SnCdCu2Se2S2 (C2, monoclinic)
functional: r2SCAN meta-GGA
theoretical Kane parameter Ep for the transition across the lowest direct bandgap: 2.41 eV

MgCu2SiTe4 (I-42m, tetragonal)
functional: AMSET without the carriers' screening of phonons (r²SCAN's bands fitted to HSE06's, with spin-orbit coupling)
n-type Seebeck coefficient S (10¹⁹ cm⁻³, 900 K, AMSET): -391 μV/K
intrinsic electron–polar-phonon scattering rate at 900 K: 69.5 per ps
relative contribution of polar optical phonons to electron scattering in the pure crystal at 900 K: 78 %
electrical conductivity σ calculated with AMSET for 10¹⁹ cm⁻³ electron doping at 900 K: 44 S/cm

(010)-oriented CdHg2Te2S surface (Imm2, orthorhombic)
functional: r²SCAN+rVV10
surface energy per unit area: 0.24 J m⁻²

stannite copper zinc germanium sulfide
functional: r2SCAN meta-GGA
max. principal κL (300 K, BTE, r2SCAN): 9.76 W/mK

NiTeO4 (P2_1/c, monoclinic)
functional: Boltzmann equation in r²SCAN+U
remark: without scattering by spins
r2SCAN+U Boltzmann-transport phonon thermal conductivity anisotropy factor (highest/lowest direction) at T = 300 K: 1.63
κ_lat along the lowest-conductivity axis (T = 300 K, BTE, r²SCAN+U): 15.82 W/mK
κl,avg at T = 300 K from r²SCAN+U: 19.51 W/mK

CdHgTeSe (R3m, rhombohedral)
functional: Boltzmann equation in r²SCAN+rVV10
relative coherence contribution to the lattice thermal conductivity at 300 K (BTE, r2SCAN): 9.03 %
mean relative phonon linewidth at 300 K (BTE, r2SCAN): 7.19 %

Zr2CN (R-3m, rhombohedral)
functional: r2SCAN meta-GGA
plasma energy ħω_p (r2SCAN): 6.55 eV
r2SCAN resistivity of a square wire of width 8 nm at 300 K: 26.9 uOhm cm
phonon contribution to the resistivity at 77 K (Ziman formula, r2SCAN meta-GGA): 0.80 uOhm cm
Drude mean free time of electrons at 300 K from the r2SCAN functional: 8.9 fs
temperature coefficient of resistivity (TCR) due to electron-phonon scattering at 300 K, calculated with r2SCAN: 0.475 % per K
maximum-to-minimum directional resistivity ratio: 1.04

Cu2Te2Se (P-1)
functional: anisotropic Eliashberg theory in r²SCAN
anisotropic Eliashberg Tc (r2SCAN): 0.6 K

ZrNiAl-type SnPdLa
functional: r2SCAN meta-GGA
crystallographic density Dx: 8.38 g cm⁻³
E_compound − E_competing phases: -45 meV atom⁻¹
cohesive energy per atom: 4.75 eV per atom
D(EF): 0.24 per eV per atom

CdPb3Se4 (Pm-3m, cubic)
functional: r²SCAN+rVV10
total magnetic moment per atom: 0.00 μB/atom

CaNbO3 (Pnma)
functional: r²SCAN with the coupling to phonons
r2SCAN electronic specific heat coefficient γ, including any spin-orbit correction: 5.08 mJ/(mol K²)

titanium dioxide-II, gap: HSE06, wavelength: 589, thickness: 500
functional: an independent-particle absorption spectrum (r²SCAN, shifted to HSE06's gap)
theoretical absorption onset relative to the band gap: 0.07 eV
real refractive index (589 nm): 2.51
birefringence at 589 nm: 0.199
lab value: TiO2 (phase not stated): refractive index = 2.71 (average index); TiO2 (rutile, P42/mnm): size of the birefringence = 0.29 (at 589 nm)

ZrLa4N5 (C2/m, monoclinic)
functional: r2SCAN meta-GGA
crystallographic density Dx: 7.01 g cm⁻³
E_compound − E_competing phases: 25 meV atom⁻¹
cohesive energy per atom: 6.13 eV per atom
D(EF): 0.18 per eV per atom

NiGa2O4 (Imma)
functional: r²SCAN+U
minimum optical phonon frequency at q = 0: 147 cm^-1

BaCuScS3 (Cmcm), temperature: 300
functional: Boltzmann equation in the hybrid HSE06
HSE06-BTE ⟨κl⟩ at 300 K: 2.88 W/mK
HSE06-BTE phonon thermal conductivity at 300 K, minimised over all directions: 2.14 W/mK
κL anisotropy (max/min) at 300 K from the HSE06 phonon BTE: 1.91
mean ratio of phonon linewidth to phonon frequency at 300 K from the Boltzmann equation with HSE06 force constants: 2.35 %
fractional contribution of the wave-like channel to κph at T = 300 K (BTE, HSE06 force constants): 6.14 %

(111)-oriented Zr2N surface (P4_2/mnm, tetragonal)
functional: r2SCAN meta-GGA
surface energy per unit area: 2.04 J m⁻²

(121)-oriented distorted perovskite calcium hafnium sulfide surface
functional: r²SCAN+rVV10
surface energy per unit area: 0.84 J m⁻²

A15 niobium-tin
functional: DFT (PBEsol)
incompressibility: 178 GPa
lab value: bulk modulus = 154 GPa (300 K)

InEr2H2 (I4/mmm, tetragonal)
functional: r2SCAN meta-GGA
remark: without scattering by electrons; metallic, and in good metals electrons carry most of the heat; the lattice part leaves out scattering by electrons, so may be too high
BTE-calculated LTC along the a axis at 300 K using r2SCAN: 9.77 W/mK
lattice thermal conductivity along the b axis at 300 K (BTE, r2SCAN): 9.77 W/mK
c-axis phonon thermal conductivity κph at T = 300 K (Boltzmann transport equation, r²SCAN meta-GGA): 10.06 W/mK
direction-averaged phonon thermal conductivity of the isotopically pure crystal at 300 K from the Boltzmann transport equation with r2SCAN: 9.97 W/mK
max. principal κL (300 K, BTE, r2SCAN): 10.06 W/mK

RuZnLaSrO6 (P2_1, monoclinic), temperature: 300
functional: r2SCAN meta-GGA
four-phonon scattering fraction for heat-carrying modes at 300 K from the Boltzmann transport equation with r2SCAN: 6.3 %
thermal-conductivity-weighted median phonon mean free path at 300 K from r2SCAN BTE calculations: 34.9 nm

CeGeO4 (cerium(IV) germanate) (I4_1/amd, tetragonal)
functional: r2SCAN meta-GGA
crystallographic density Dx: 5.64 g cm⁻³
E_compound − E_competing phases: 38 meV atom⁻¹
cohesive energy per atom: 5.93 eV per atom

Ga2SiTe (I-42d, tetragonal)
functional: r²SCAN with the gap of HSE06, with independent particles
maximum principal index of refraction at λ = 1550 nm: 3.47

InCdPS (R3m, rhombohedral)
functional: AMSET without the carriers' screening of phonons (r²SCAN's bands fitted to HSE06's, with spin-orbit coupling)
AMSET-calculated electron mobility μe at 900 K: 116 cm2/V·s
(S²σ)_max (n-type, T = 900 K, AMSET): 6.1 μW/(cm K²)
n-type Seebeck coefficient S (10¹⁹ cm⁻³, 900 K, AMSET): -197 μV/K
zT_max (n-type, 900 K, assumed κ_lat): 0.41
AMSET electron mobility along the second-best axis at 900 K: 116 cm2/V·s
intrinsic electron–polar-phonon scattering rate at 900 K: 88.8 per ps

Ca5GeSi2 (I4/mcm, tetragonal)
functional: DFT (PBEsol)
V/N: 26.2 Å3/atom

stannite Cu2HgSiTe4 (I-42m), (102) surface
functional: r2SCAN meta-GGA
surface energy per unit area: 0.35 J m⁻²

Ba2N (R-3m)
functional: r2SCAN meta-GGA
300 K resistivity of 8-nm-wide square nanowires from r2SCAN, corrected for spin-orbit interaction where applicable: 70.0 uOhm cm
electron transport relaxation time τtr at 300 K (Drude model, r2SCAN, incl. any SOC correction): 16.4 fs
Ziman resistivity ρe-ph at T = 77 K (r²SCAN plus SOC correction, if any): 10.43 uOhm cm
unscreened free-carrier plasma energy (r2SCAN meta-GGA, any SOC correction included): 2.13 eV
phonon-limited TCR at 300 K (r2SCAN, including any SOC correction): 0.368 % per K
maximum-to-minimum directional resistivity ratio: 19.90

wurtzite-derived MoZn3N4
functional: Meep, on r²SCAN with the gap of HSE06
wire-grid PER at 193 nm: 31.8 dB
wire-grid polarizer transmittance at 193 nm: 25 %

HgCu2SiS4 (Pmn2_1, orthorhombic)
functional: strained cells' levels (r²SCAN, without spin-orbit coupling)
DP constant for holes: 1.6 eV

W4Ta (R-3m, rhombohedral)
functional: r2SCAN meta-GGA
shear modulus: 137 GPa
Young's modulus: 356 GPa
lab value: Ta0.2W0.8 (alloy, Im-3m): Young's modulus = 321 GPa (polycrystal, powder metallurgy, read from smoothed curve)

BeLi2SiS4 (I-4, tetragonal)
functional: r²SCAN+rVV10
formation energy: -1.23 eV per atom

SiSe (Cmc21)
functional: HSE06 with spin-orbit coupling where it matters, at 300 K
m*_DOS,e (HSE06): 0.72 m_e

Bi2WO6 (bismuth tungstate) (Pca2_1, orthorhombic)
functional: r2SCAN meta-GGA
V/N: 13.9 Å3/atom
lab value: volume = 13.55 Å³/atom (diffraction)